Simulation summary

| Crystal | Symmetry | Theory | Remark | Result | observed |
|---|---|---|---|---|---|
| KPd2Se3 | P-3m1 | r2SCAN | - | theoretical direct gap Eg^dir 0.86 eV | - |
| Li2BeZnSb2 | P-4m2 | HSE06 | - | theoretical direct gap Eg^dir 1.48 eV; bandgap calculated with spin–orbit coupling (SOC) 0.90 eV | - |
| Rb2Mg2W3O12 | P213 | HSE06 | - | theoretical direct gap Eg^dir 6.07 eV | - |
| (H3O)2SnCl6 | P321 | r2SCAN+rVV10 | - | theoretical direct gap Eg^dir 2.97 eV | - |
| Tl2TeCl6 | Fm-3m | HSE06 | - | theoretical direct gap Eg^dir 3.36 eV | - |
| Rb4O(CN2) | C2/m | HSE06 | - | theoretical direct gap Eg^dir 3.24 eV | - |
| Ba2TiSnO6 | Fm-3m | HSE06 | - | theoretical direct gap Eg^dir 4.63 eV; calculated density 6.72 g cm⁻³; decomposition energy ΔEd (compound minus competing phases) -2 meV/atom | - |
| W2O3(BO3)2 | Pc | HSE06 | - | theoretical direct gap Eg^dir 4.01 eV | - |
| BaCuScSeS2 | Cmcm | HSE06 | - | theoretical direct gap Eg^dir 1.80 eV | - |
| NaNbMoO6 | P1 | r2SCAN | - | theoretical direct gap Eg^dir 2.36 eV | - |
| PbV2O6 | C2/m | r2SCAN | - | theoretical direct gap Eg^dir 2.23 eV | PbV2O6 (Pnma): band gap 2.6 eV |
| CsUTaO6 | Pnma | r2SCAN | - | theoretical direct gap Eg^dir 2.17 eV | - |
| Pb3Bi2O3 | P21/m | HSE06 | - | theoretical direct gap Eg^dir 0.21 eV | - |
| Pb3Sb2Te2S4 | R-3m | HSE06 | - | theoretical direct gap Eg^dir 0.61 eV | - |
| vacancy-ordered double perovskite Rb2TiBr6 | - | HSE06 | - | theoretical direct gap Eg^dir 2.63 eV | - |
| Na5S2Br | P3m1 | HSE06 | - | theoretical direct gap Eg^dir 3.07 eV | - |
| Li2CuP | Cmcm | HSE06 | - | theoretical direct gap Eg^dir 0.91 eV | - |
| Hg3SbS4Cl | P63mc | r2SCAN+rVV10 | - | theoretical direct gap Eg^dir 2.02 eV | - |
| SrHgBiH | P3m1 | HSE06 | - | theoretical direct gap Eg^dir 0.13 eV | - |
| CsInS2 | C2/c | HSE06 | - | theoretical direct gap Eg^dir 3.36 eV | - |
| rhombohedral KNbO3 | - | HSE06 | - | theoretical direct gap Eg^dir 4.63 eV | - |
| Sn2(BF4)IF2 | P1 | HSE06 | - | theoretical direct gap Eg^dir 3.98 eV | - |
| OsSbP | Pmn21 | HSE06 | - | theoretical direct gap Eg^dir 1.62 eV | - |
| BiPaO4 | P4/nmm | HSE06 | - | theoretical direct gap Eg^dir 3.45 eV | - |
| zircon-type HoVO4 | - | HSE06 | 4f levels left out | theoretical direct gap Eg^dir 4.48 eV | band gap 3.79 eV (optical absorption) |
| BaYO(BO3) | P-6 | r2SCAN | - | theoretical direct gap Eg^dir 4.44 eV | - |
| Al2CO | Pna21 | HSE06 | - | theoretical direct gap Eg^dir 4.42 eV | - |
| NaScTi2O6 | Pmc21 | HSE06 | - | theoretical direct gap Eg^dir 4.23 eV; calculated density 4.17 g cm⁻³ | - |
| Be(NH2)2 | I-42d | HSE06 | - | theoretical direct gap Eg^dir 5.13 eV | - |
| MgNiN | P-6m2 | r2SCAN | - | theoretical direct gap Eg^dir 0.31 eV | - |
| KPO2F2 | Pnma | HSE06 | - | theoretical direct gap Eg^dir 7.42 eV | - |
| ordered Ba0.5Sr0.5TiO3 | Fm-3m | HSE06 | - | theoretical direct gap Eg^dir 3.27 eV | Ba0.5Sr0.5TiO3 (alloy, Pm-3m): smallest direct gap 3.96 eV (film, optical transmittance) |